DFT results

HSE06 predicts that orthorhombic GaLaBaO4 (P2_12_12_1) has a theoretical energy gap of 5.70 eV.
In experiments on Sb2Te2Se (R-3m), the band gap is 0.34 eV (296 K, optical transmission). HSE06 gives tetradymite-type Sb2Te2Se (remark: without spin-orbit coupling) a theoretical energy gap of 0.35 eV.
DD-r2SCANH with spin-orbit coupling predicts that orthorhombic InScS3 (Cmc2_1) has a theoretical energy gap of 3.20 eV.
HSE06 predicts that Ag2ZnSnTeS3 (P1) has a theoretical energy gap of 1.45 eV.
DD-r2SCANH with spin-orbit coupling predicts that Sr4Cu2O7 (Cmmm) has a theoretical energy gap of 2.86 eV.
HSE06 predicts that tetragonal SnHfO4 (I4_1/amd) has a theoretical energy gap of 4.24 eV.
r2SCAN0 predicts that monoclinic Mg(BrO3)2·H2O (P2_1/c) has a theoretical energy gap of 7.19 eV.
DD-RSH-CAM with spin-orbit coupling gives tetragonal Zn2GeS4 (I-42m) a theoretical energy gap of 4.24 eV.
G0W0 with spin-orbit coupling gives Ba2Te3 (P-1) a theoretical energy gap of 1.91 eV.
In experiments on SrBi2O6 (P-31m), the optical gap is 2.0 eV (diffuse reflectance). evGW0 predicts that SrBi2O6 (P-31m) has a theoretical energy gap of 3.32 eV.
In the lab, InAgGeSe4 (tetragonal) shows a band gap of 1.58 eV. G0W0 with spin-orbit coupling gives tetragonal InAgGeSe4 (I-4) a theoretical energy gap of 1.99 eV.
HSE06+D3 predicts that hexagonal Ca3AsP2 (P-62m) has a theoretical energy gap of 0.90 eV.
r2SCAN+D4 gives Te2O3F2 (P-1) a theoretical energy gap of 3.87 eV.
HSE06 gives rhombohedral ZrHgS2 (R-3m) a theoretical energy gap of 0.43 eV.
HSE06+D3 gives ZnIn2SnP4 (I-42m) a theoretical energy gap of 1.69 eV.
Experimentally, Al0.5In0.5N (alloy, wurtzite, P63mc) has an optical gap of 2.56 eV (film, sputtered on sapphire, degenerate n-type 10^20-10^21 cm-3, Burstein-Moss shifted). HSE06 gives InAlN2 (Pmc21) a theoretical energy gap of 2.54 eV.
HSE06 gives hexagonal Mg2SbN (P6_3/mmc) a theoretical energy gap of 0.00 eV.
DD-r2SCANH with spin-orbit coupling predicts that dolomite-type SrSnB2O6 has a theoretical energy gap of 7.74 eV.
HSE06 predicts that orthorhombic SnScH (Pnma) has a theoretical energy gap of 0.00 eV.
r²SCAN predicts that tetragonal IrFe8 (I4/mmm) has a theoretical energy gap of 0.00 eV.
HSE06 gives Ge4As2Te7 (R-3m) a theoretical energy gap of 0.33 eV.
r²SCAN gives orthorhombic CrCa3N3 (Cmcm) a theoretical energy gap of 0.45 eV.
GW (G0W0@HSE06) predicts that orthorhombic DyAsTe (Pnma) (start: HSE06) (remark: 4f levels left out) has a theoretical energy gap of 0.69 eV.
HSE06 predicts that orthorhombic ZrCaTlF7 (Cmcm) has a theoretical energy gap of 6.71 eV.
DD-r2SCANH with spin-orbit coupling gives orthorhombic RhLiGeO4 (Imma) a theoretical energy gap of 4.52 eV.
r²SCAN predicts that orthorhombic Ga3CrMg2 (Amm2) has a theoretical energy gap of 0.00 eV.
HSE06 predicts that MgCdTeSe (R3m) has a theoretical energy gap of 1.83 eV.
HSE06 gives Ba2MnTe3 (Pnma) a theoretical energy gap of 2.09 eV.
HSE06 predicts that monoclinic SnLuSbO6 (P2_1/c) has a theoretical energy gap of 3.29 eV.
HSE06 predicts that Cu2MgSiTeSe3 (Cm) has a theoretical energy gap of 1.78 eV.
HSE06 gives orthorhombic ZnMg4Se5 (Cmc2_1) a theoretical energy gap of 3.30 eV.
evGW0 predicts that BaZnOTe (P3m1) has a theoretical energy gap of 3.46 eV.